DFT results

rVV10 run on MnTe₄Ti (P3̄m1) finished: atomic volume = 27.3 Å3/atom
r2SCAN+SOC run on Cu₂STe₂ (C2/m) finished: atomic volume = 22.7 Å3/atom
r2SCAN+D3(BJ) run on HISeZr (Cm) finished: atomic volume = 20.8 Å3/atom
DFT-PBEsol run on GaKTe₂ (I4̄2d) finished: atomic volume = 35.2 Å3/atom
vdW-DF-C09 run on Ca₂MgS₃ (P3̄m1) finished: atomic volume = 20.8 Å3/atom
hybrid DFT (HSE06) run on Rb2ZrClI3Br2 (Cm) finished: atomic volume = 41.0 Å3/atom
DFT (r2SCAN) run on ordered Ba₀.₈Sr₀.₂Te (R3̄m), +3.6% uniaxial strain along [0001] finished: atomic volume = 43.3 Å3/atom
BEEF-vdW run on AgAuGe₂S₄Se₂ (Cm) finished: atomic volume = 26.7 Å3/atom
WC run on NaScSSe (P3m1) finished: atomic volume = 23.6 Å3/atom
TM run on CrNa₂Te₄Ti (P2/m) finished: atomic volume = 25.6 Å3/atom
GAM run on As₃In₆PSb₂ (P3m1) finished: atomic volume = 32.6 Å3/atom
OFR2 run on Al₆C₆CaMg₂ (P3̄1m) finished: atomic volume = 12.0 Å3/atom
rev-vdW-DF2 run on AlBaPdSr (R3m) finished: atomic volume = 35.5 Å3/atom
rev-vdW-DF2 run on N (C2/c) finished: atomic volume = 21.1 Å3/atom
PET-OMat-S (machine-learned potential) run on AlSb (P6₃/mmc) (remark: doubtful: it relaxed to a cell whose proportions differ from the given one's by over 8%) finished: atomic volume = 23.8 Å3/atom; vs lab value: AlSb (F-43m): volume 28.86 Å³/atom (diffraction)
MACE-MPA-0 (machine-learned potential) run on Bi₂BrO₄Tm (P4/mmm), +1.5% biaxial strain in the (001) plane finished: atomic volume = 17.8 Å3/atom; vs lab value: unstrained Bi2BrO4Tm (P4/mmm): volume 16.95 Å³/atom (diffraction)